Calculated properties

Compound  Symmetry  Case  Theory  Result  observed
rock-salt vanadium monoxide  -  -  RPBE  average volume per atom 9.9 Å^3/atom  volume = 8.74 Å³/atom (diffraction)
YCl3  C2/m  -  PET-OMat (a learned potential that was trained on PBE), at its own relaxed structure and not DFT's  average volume per atom 35.8 Å^3/atom  volume = 31.05 Å³/atom (diffraction)
Au3Hf  Pmmn  -  optB88-vdW  length of lattice vector a 4.847 Å; cell parameter along the b axis 6.119 Å; unit-cell edge length c 4.942 Å  -
potassium tungstate  C2/m  -  vdW-DF3-opt2  average volume per atom 18.0 Å^3/atom  volume = 18.36 Å³/atom (diffraction)
zinc monoarsenide  Pbca  -  optB86b-vdW  formation energy from the elements -0.13 eV/atom  -
Yb-211 (CuYb2BaO5)  -  -  r2SCAN+D3  length of lattice vector a 11.987 Å; cell parameter along the b axis 5.578 Å; unit-cell edge length c 7.044 Å  a = 12.065, b = 5.615, c = 7.057 Å (diffraction, on the paper's own axes)
LaSbS2Br2  P21/c  -  vdW-DF2  average volume per atom 31.7 Å^3/atom  volume = 28.48 Å³/atom (diffraction)
Cu4KAsS4  P21  r²SCAN-relaxed geometry  HSE06 with spin-orbit coupling  computed E_gap 2.23 eV  -